First-principles data

Rh2Cu [I4/mcm, #140], (100) plane strained biaxially by +1.5% by MACE-MPA-0 (machine-learned potential) → volume 13.7 Å³/atom
NiCoIn [P3m1, #156] by PBEsol → volume 13.4 Å³/atom
WMoO5 [I4mm, #107] by r²SCAN → volume 17.7 Å³/atom
K3AgO2 [Pn-3m, #224], at a pressure of 4 GPa by PET-OMat-S (machine-learned potential) → volume 19.0 Å³/atom; vs experiment: K3AgO2 (P212121) at ambient pressure: volume 21.24 Å³/atom (diffraction)
reidite (ZrSiO4) [I41/a, #88], (100) plane strained biaxially by +1% by PET-OMAD-S (machine-learned potential) → volume 9.9 Å³/atom; vs experiment: unstrained ZrSiO4 (I41/a): volume 10.09 Å³/atom (diffraction)
MnS [R-3m, #166], (0001) plane strained biaxially by +2.4% by PBEsol → volume 16.4 Å³/atom; vs experiment: unstrained MnS (F-43m): volume 21.95 Å³/atom (diffraction)
Cu2TeSe [P-6m2, #187], (0001) plane strained biaxially by -1% by RPBE+D3 → volume 18.8 Å³/atom
YNbSe2Te2 [P-6m2, #187], at a pressure of 2 GPa by rev-vdW-DF2 → volume 25.9 Å³/atom
CdPbSe2 [P4/mmm], at 4 GPa by PET-OMat-S (machine-learned potential) → volume 25.3 Å³/atom
Zn3Ga2O6 [R3m] by SevenNet-l3i5 (machine-learned potential) → volume 11.6 Å³/atom
RbAs [P212121, #19], at a pressure of 3 GPa by PET-OMAD-S (machine-learned potential) → volume 29.6 Å³/atom; vs experiment: RbAs (P212121) at ambient pressure: volume 34.27 Å³/atom (diffraction)
In2PI [R3m], at 0.5 GPa by MACE-MPA-0+D3(BJ) (machine-learned potential) → volume 31.4 Å³/atom
CSi2O6 [C222] by PW91 → volume 11.9 Å³/atom
ZrGeO4 [P21, #4] by rigid-ion Morse (force field) (remark: doubtful: it relaxed to a cell whose proportions differ from the given one's by over 8%) → volume 11.0 Å³/atom; vs experiment: ZrGeO4 (I41/a): volume 10.41 Å³/atom (diffraction)
CdZnS2 [P3m1, #156] by PBE → volume 23.1 Å³/atom
Ge2Si3C3Sn2 [P3m1] by LDA → volume 15.7 Å³/atom